Computed values

rhombohedral CH$_3$NH$_3$SnI$_3$ [#160] by DFT-HSE06 => theoretical lowest direct bandgap 1.13 eV
monoclinic NiCuF$_4$ [#14] by DFT-r2SCAN => theoretical lowest direct bandgap 1.30 eV
monoclinic BaGe$_2$S$_5$ [#5] by r²SCANh => theoretical lowest direct bandgap 3.70 eV, D$_{calc}$ 3.61 g/cm³, decomposition energy (negative if stable) 36 meV/atom [lab value: BaGe2S5 (cubic, Fd-3m): density 3.55 g/cm³ (calculated from X-ray cell)]
tetragonal ZnBa$_2$Se$_2$F$_2$ [#115] by r²SCANh => theoretical lowest direct bandgap 2.89 eV, D$_{calc}$ 5.44 g/cm³, decomposition energy (negative if stable) 22 meV/atom
PbSb2O6-type strontium metaantimonate [#162] by DFT-HSE06 => theoretical lowest direct bandgap 5.06 eV
monoclinic ordered AuBr$_{0.2}$Cl$_{0.8}$ [#12] by DFT-HSE06 => theoretical lowest direct bandgap 2.93 eV
monoclinic CuCs$_3$O$_2$ [#11] by DFT-r2SCAN => theoretical lowest direct bandgap 1.90 eV
KMoO2 [R-3m] by r²SCAN+U => theoretical lowest direct bandgap 3.57 eV
tetragonal Ra$_2$CsCl$_5$ [#140] by DFT-HSE06 => theoretical lowest direct bandgap 6.42 eV
BeAl2C2 [I-42d] by DFT-r2SCAN => theoretical lowest direct bandgap 1.01 eV
NaScSe2 [Pmmn] by DFT-r2SCAN => theoretical lowest direct bandgap 1.65 eV
cubic HgTlF$_3$ [#221] by DFT-HSE06 => theoretical lowest direct bandgap 5.22 eV, D$_{calc}$ 8.09 g/cm³, decomposition energy (negative if stable) 45 meV/atom
monoclinic W$_2$ScCuO$_8$ [#12] by DFT-HSE06 => theoretical lowest direct bandgap 4.03 eV
monoclinic HgTl$_2$O$_2$ [#12] by DFT-HSE06 => theoretical lowest direct bandgap 2.15 eV
Na2MgF4 [Fd-3m] by DFT-HSE06 => theoretical lowest direct bandgap 8.64 eV
orthorhombic PtC$_2$O$_2$I$_2$ [#64] by r²SCAN+D4 => theoretical lowest direct bandgap 1.68 eV
tetragonal BeLi$_2$SiS$_4$ [#82] by DFT-HSE06 => theoretical lowest direct bandgap 4.23 eV, D$_{calc}$ 2.10 g/cm³
K2AgAuS2 [C2/c] by DFT-PBEsol => theoretical lowest direct bandgap 1.95 eV
tetragonal CdAg$_2$S$_2$ [#122] by DFT-HSE06 => theoretical lowest direct bandgap 2.53 eV
monoclinic Fe$_8$Si$_3$O$_{16}$ [#8] by r²SCAN+U => theoretical lowest direct bandgap 1.37 eV
tetragonal MoK$_2$Cl$_4$ [#139] by DFT-HSE06 => theoretical lowest direct bandgap 3.36 eV
orthorhombic InK$_3$As$_2$ [#72] by DFT-HSE06 => theoretical lowest direct bandgap 1.30 eV
tetragonal CsGeIBr$_2$ [#123] by DFT-HSE06 => theoretical lowest direct bandgap 0.68 eV
tetragonal GaAgGeSe$_4$ [#82] by DFT-HSE06 => theoretical lowest direct bandgap 2.29 eV [lab value: Ag0.5Ga0.5Ge0.5Se2 (alloy, I-42d): band gap 2.01 eV (UV-Vis diffuse reflectance)]
rhombohedral Sn$_2$Cs$_2$O$_3$ [#166] by r²SCAN+rVV10 => theoretical lowest direct bandgap 1.15 eV
rhombohedral Bi$_2$Ba$_5$O$_9$Cl$_2$ [#166] by DFT-HSE06 => theoretical lowest direct bandgap 1.90 eV
monoclinic TaCr$_2$O$_6$ [#4] by r²SCAN+U+rVV10 => theoretical lowest direct bandgap 0.20 eV
orthorhombic NbCsS$_3$ [#36] by r²SCAN+rVV10 => theoretical lowest direct bandgap 0.67 eV
triclinic Be$_3$H$_4$Cl$_2$ [#1] by DFT-HSE06 => theoretical lowest direct bandgap 6.72 eV, D$_{calc}$ 1.45 g/cm³
orthorhombic FePrO$_3$ [#62] by DFT-HSE06 (remark: 4f levels left out) => theoretical lowest direct bandgap 3.64 eV [lab value: smallest direct gap 2.08 eV (powder, diffuse reflectance)]
monoclinic TaAu$_2$RbTe$_4$ [#3] by DFT-HSE06 => theoretical lowest direct bandgap 1.81 eV
rhombohedral HSi$_2$O$_3$Br [#146] by DFT-HSE06 => theoretical lowest direct bandgap 7.36 eV